Calculated properties

barium titanium germanate (Ba₂TiGe₂O₈) (space group Cmm2) by BLYP (remark: of the electrons alone, at long wavelengths) → optical refractive index 1.84, birefringence Δn 0.0471
CaGa2O4 (space group Pna21) by r²SCANh → a 10.307 Å, b 7.717 Å, length of lattice vector c 9.118 Å [experiment: a = 10.189, b = 7.725, c = 9.032 Å (diffraction, on the paper's own axes)]
fersmite (calcium metaniobate) by PBE0 → computed minimum direct band gap 6.31 eV
berthierite (FeS₄Sb₂) (space group Pnma) by r²SCAN0 → computed band-gap energy 2.85 eV
V2AlC MAX phase (space group P63/mmc) by LDA → effective isotropic shear modulus μ 147 GPa, isotropic Young's modulus 352 GPa, polycrystalline Poisson's ratio ν 0.197, C11 377 GPa, C12 83.3 GPa, C13 117 GPa [experiment: shear modulus 116 GPa, Young's modulus 277 GPa (polycrystal, sound velocity), Poisson's ratio 0.2 (211 MAX phase)]
CeIn₃ intermetallic (space group Pm-3m) by AM05 (remark: in its own antiferromagnetic order) → net magnetization 0.00 μB per atom
strontium (Sr) (space group Fm-3m) by HSE06 → net magnetization 0.16 μB per atom
Ag₂KS₃Sb (space group P-1) by r²SCAN+D3 → formation enthalpy -0.55 eV/atom
c-boron arsenide by PBE0 → optical dielectric constant 8.80
FePb₄S₁₄Sb₆ (space group P2₁/c) by r²SCAN+D3 (remark: D3 may have made this false) → computed minimum direct band gap 0.88 eV
Ca2InNbO6 (space group P21/c) by HSEsol → optical dielectric constant 4.14
perovskite samarium chromite by r²SCANh → Debye temperature 560 K
sursassite (Al₃H₃Mn₂O₁₄Si₃) by r2SCAN → formation enthalpy -2.61 eV/atom
rock-salt lead telluride (space group Fm-3m) by HSE06 → NAC-corrected ω_max at Γ 117 cm^-1, Γ-point LO phonon wavenumber 117 cm^-1 [experiment: zone-centre LO phonon 114 cm⁻¹ (temperature-independent, neutron scattering and tunneling)]
weissbergite (thallium antimony sulfide) (space group P-1) by HSE06 (remark: it relaxed far from the starting structure) → computed minimum direct band gap 2.17 eV [experiment: smallest direct gap 1.69 eV (300 K, reflectivity)]
barium hexaboride (BaB₆) (space group Pm-3m) by revPBE → formation enthalpy -0.42 eV/atom [experiment: formation enthalpy -79.6 kcal/mol, or -0.493 eV/atom (298 K)]
tetragonal zirconium dioxide by revPBE+D3 → static relative permittivity 63.0 [experiment: static permittivity 26 (tetragonal, ceramic, 298 K, at 100 kHz)]
PbF2 (space group Fm-3m) by LAK → formation enthalpy -2.76 eV/atom [experiment: formation enthalpy -675.99 kJ/mol, or -2.3354 eV/atom (beta, 298.15 K)]
bismuth oxyselenide (Bi₂O₂Se) (space group I4/mmm) by PBEsol → formation enthalpy -1.03 eV/atom [experiment: formation enthalpy -437.7 kJ/mol (298 K, temperature dependence of measured decomposition pressure)]
CaCl2-type calcium bromide (space group Pnnm) by r²SCANh → formation enthalpy -2.35 eV/atom [experiment: formation enthalpy -161.3 kcal/mol]
hexagonal MnPtGa (space group P63/mmc) by MS2 → cell volume per atom 14.7 Å³ per atom [experiment: volume 15.08 Å³/atom (diffraction)]
Co₂TiGa intermetallic (space group Fm-3m) by r²SCANh → a 5.846 Å [experiment: a = 5.85 Å (Heusler)]
Rb3Nb2AsSe11 (space group Cc), on the r2SCAN+rVV10 structure by G0W0 from r²SCAN, plus r²SCAN's shift by spin-orbit coupling → computed minimum direct band gap 2.33 eV
Cs3As (space group P63cm) by r²SCAN0 → a 10.829 Å, length of lattice vector c 11.211 Å [experiment: a = 10.783, c = 11.147 Å (293 K, diffraction)]
filled skutterudite EuOs₄Sb₁₂ by PBE+D3 → sound velocity, longitudinal 4.23 km s⁻¹, transverse elastic wave velocity 2.26 km s⁻¹, Debye temperature 258 K [experiment: Debye temperature 304 K (filled skutterudite, single crystal, calorimetric, fitted together with an Einstein mode)]
GaMo₄S₈ (gallium molybdenum sulfide) (space group F-43m) by PBE → formation enthalpy -0.78 eV/atom
Na₂ZnSn₂S₆ (sodium zinc tin sulfide) (space group Fdd2), on the r2SCAN+rVV10 structure by G0W0 from r²SCAN → computed band-gap energy 3.43 eV [experiment: band gap 2.71 eV (orthorhombic)]
1T-titanium diselenide by vdW-DF3-opt2 (remark: without LO-TO splitting) → highest Γ-point phonon frequency 298 cm^-1
rock-salt RbBr (space group Fm-3m) by r2SCAN → a 6.926 Å [experiment: a = 6.86 Å]
rock-salt NaF (space group Fm-3m) by LDA → optical dielectric constant 1.93 [experiment: electronic permittivity 1.7 (square of refractive index)]
rock-salt lanthanum monotelluride (space group Fm-3m) by r²SCAN0 → formation enthalpy -1.97 eV/atom [experiment: formation enthalpy -279.2 kJ/mol (298 K, Knudsen effusion mass spectrometry)]
ZrSiS (space group P4/nmm) by r²SCANh → C33 224 GPa, C44 94.3 GPa, C66 133 GPa